First-principles data

| compound | symmetry | method | result | expt. |
|---|---|---|---|---|
| chalcostibite CuSbS2 | - | LAK | formation energy -0.3 eV/atom | formation enthalpy = -119 kJ/mol, or -0.308 eV/atom (298 K, EMF) |
| CuEr2BaO5 | Pnma | HSE06+D3 | lattice constant a 11.940 Å; lattice constant b 5.561 Å; lattice constant c 6.991 Å | a = 12.12, b = 5.613, c = 7.093 Å (diffraction, on the paper's own axes) |